Computed values

| formula | symmetry | functional | remark | result | measured |
|---|---|---|---|---|---|
| Na2Ni3Cl8 | R-3m | r2SCAN+U | the magnetic order is undecided | maximum local magnetic moment 1.69 μ_B; Js 0.00 T; energetic preference for ferromagnetism over the lowest-lying alternative ordering 0.0 meV per magnetic atom | - |
| CoLaO₅Sr₂ | P2₁/m | r2SCAN+U | - | theoretical density 5.92 g/cm³; formation energy with respect to competing phases 9 meV per atom | - |
| Ni₃Te₄ | C2/m | r2SCAN+rVV10 | - | atomic volume 20 Å^3/atom | - |
| Ca₅GeP₂ | Pnma | r²SCAN | - | atomic volume 26 Å^3/atom | - |
| MnAl2Si | P42/mnm | HSE06 | - | calculated direct band gap 1.13 eV | - |
| Cu₄FeO₆Ti | Cm | r2SCAN+U | - | maximum local magnetic moment 3.92 μ_B; Js 0.00 T; energetic preference for ferromagnetism over the lowest-lying alternative ordering -13 meV per magnetic atom | - |
| ZrMoO5 | P21/c | r2SCAN+rVV10 | - | calculated Eg 2.4 eV | - |
| Li₂O₂ (lithium peroxide) | C2/m | r²SCAN | - | atomic volume 9 Å^3/atom | Li2O2 (P63/mmc): volume 8.47 Å³/atom (diffraction) |